First-principles data

When ZnO (P63mc) is measured, the highest zone-centre phonon is 551.7 cm⁻¹ (single crystal, 10 K, inelastic neutron scattering). Within rigid-ion Morse (force field), B3 ZnO (remark: without LO-TO splitting) is found to have a highest Γ-point phonon frequency of 472 1/cm.

Pb2SeTe [P4/mmm] (+1.5% uniaxial strain along [110]) was studied in DFT (PBE) (remark: without LO-TO splitting), where its highest Γ-point phonon frequency equals 77 1/cm.

Within DFT (PBEsol), AcBr3 [P63/m] (remark: without LO-TO splitting) is found to have a highest Γ-point phonon frequency of 150 1/cm.

M'-type LuTaO4 was studied in DFT (PBEsol) (remark: without LO-TO splitting), where its highest Γ-point phonon frequency equals 807 1/cm.

Within DFT (PBE), InGaAs2 [P3m1] (-1% biaxial strain in the (10-10) plane) (remark: without LO-TO splitting) is found to have a highest Γ-point phonon frequency of 238 1/cm.

Pt4GeSi [P-6m2] was studied in SevenNet-0 (machine-learned potential) (remark: doubtful: it relaxed to a cell whose proportions differ from the given one's by over 8%; without LO-TO splitting), where its highest Γ-point phonon frequency equals 229 1/cm.

AgTaAs2 [R-3m] was studied in PET-OMAD-S (machine-learned potential) (remark: without LO-TO splitting), where its highest Γ-point phonon frequency equals 230 1/cm.

B3 BeS (-1% uniaxial strain along [001]) was studied in r2SCAN meta-GGA (remark: without LO-TO splitting), where its highest Γ-point phonon frequency equals 568 1/cm.

Ge4S5TeSe2 [Cm] was studied in PET-MAD-S 1.6 (machine-learned potential) (remark: without LO-TO splitting), where its highest Γ-point phonon frequency equals 330 1/cm.

InLiO [P4/mmm] (+4.5% biaxial strain in the (110) plane, other dimensions held) was studied in PET-OMAD-S (machine-learned potential) (remark: without LO-TO splitting), where its highest Γ-point phonon frequency equals 348 1/cm.

Within r2SCAN meta-GGA, YSc2N3 [Cmcm] (remark: without LO-TO splitting) is found to have a highest Γ-point phonon frequency of 595 1/cm.

PdPtGeSi [Pmn21] was studied in PET-OMat-S (machine-learned potential) (remark: without LO-TO splitting), where its highest Γ-point phonon frequency equals 354 1/cm.